Within RPBE, hexagonal chromium diphosphide (CrP2) (P6/mmm) (remark: not the ground state; doubtful: it includes the strain energy of another functional's geometry) is found to have a formation energy from the elements of 0.5 eV atom⁻¹. Experimentally, BaZrO3 (Pm-3m) has a formation enthalpy of -1780 kJ/mol (298 K, Barin's thermochemical tables). Within DFT-LDA, cubic perovskite barium zirconate is found to have a formation energy from the elements of -3.8 eV atom⁻¹. LiAgTa2O6 (R3) was studied in GGA-PBE, where its formation energy from the elements equals -2.3 eV atom⁻¹. A sheet of Bi2Te3 was studied in PBE+D4, where its formation energy from the elements equals -0.1 eV atom⁻¹.